Computed values

- SrLaAl4 (P6/mmm, No. 191): DFT-r2SCAN density 3.42 g/cm³, cohesive energy 3.75 eV/atom, states at Fermi level 0.35 per eV per atom
- CaCd2Sb2 (P-3m1, No. 164): r2SCAN+rVV10 volume 28.4 Å³ per atom [experiment: volume = 28.44 Å³/atom (diffraction)]